Computed values

Formula  Symmetry  System  Functional  Remark  Top optical phonon [cm⁻¹]  experiment
Na3SeO4H  P-43m  -  PBEsol  without LO-TO splitting  815  -
RhSn  P6$_{3}$/mmc, #194  -  optB88-vdW  without LO-TO splitting  193  -
KGaTe$_{2}$  I$\bar{4}$2d, #122  -  PBEsol  without LO-TO splitting  217  -
Sb$_{2}$O$_{3}$  P2$_{1}$/c, #14  ε$_{biax}$ = -3.6% in the (010) plane, all other strains zero  rVV10  without LO-TO splitting  590  unstrained Sb2O3 (Pccn): highest zone-centre phonon = 683 cm⁻¹ (by Raman scattering)
BaCu$_{2}$In  R$\bar{3}$m, #166  -  PET-OMat-S (machine-learned potential)  without LO-TO splitting  178  -
In4GaP4As  Imm2  -  PBEsol  without LO-TO splitting  336  -
VRu2Zn  P4/mmm  -1.5% uniaxial strain along [110], other dimensions held  PET-MAD-S 1.6 (machine-learned potential)  without LO-TO splitting  288  -
SiSSe  Cmmm  at 4 GPa  r²SCAN+D3(BJ)  without LO-TO splitting  612  -
InMoO$_{4}$F  C2/m, #12  -  PET-OMAD-S (machine-learned potential)  without LO-TO splitting  967  -
Hf$_{4}$GeC$_{2}$P  P$\bar{6}$m2, #187  -  PET-OMAD-S (machine-learned potential)  without LO-TO splitting  559  -
zinc-blende GaAs  -  uniaxial [111] strain of +2.4%  PET-OMat-S+D3(BJ) (machine-learned potential)  without LO-TO splitting  261  unstrained GaAs (F-43m): highest zone-centre phonon = 267.5 cm⁻¹ (zone-centre TO phonon)
ZnCd$_{2}$S$_{3}$  Cmc2$_{1}$, #36  -  r²SCAN  without LO-TO splitting  315  -
NaLiSn$_{2}$Br$_{6}$  R3, #146  -  PET-OMat-S (machine-learned potential)  without LO-TO splitting  194  -
Zr$_{2}$Al  I4/mcm, #140  uniaxial [100] strain of +3%  EAM (force field)  without LO-TO splitting  358  -
CuSnAsTe  R3m, #160  -  PBEsol  without LO-TO splitting  223  -
HfSn3SSe7  P3m1  -2.4% biaxial strain in the (0001) plane  rVV10  without LO-TO splitting  304  -
TaSi$_{3}$Ge$_{4}$  Pm, #6  -  PET-OMat-S (machine-learned potential)  without LO-TO splitting  426  -
K$_{5}$AuBr$_{4}$  C2/m, #12  in the K$_{5}$AuCl$_{4}$ lattice  r²SCAN  without LO-TO splitting  162  -
CaAg$_{2}$  Imma, #74  -3% isotropic strain within the (010) plane  PBEsol  without LO-TO splitting  188  -
CsRbLi2Hg2Se4  Cmm2  -  PET-MAD-S 1.6 (machine-learned potential)  without LO-TO splitting  346  -
Y$_{2}$IrSi  Amm2, #38  uniaxial [001] strain of -2%  PBEsol  without LO-TO splitting  332  -
L12 Pt$_{3}$Ag  -  -  SG4  without LO-TO splitting  208  -
Cd3HgS2Se2  R3m  +1.12% shear strain between [0001] and [11-20]  Stillinger-Weber (force field)  without LO-TO splitting  363  -
HfSnS$_{2}$Se$_{2}$  Cm, #8  uniaxial strain ∥ [001]: -4.5%, transverse dimensions constant  rVV10  without LO-TO splitting  309  -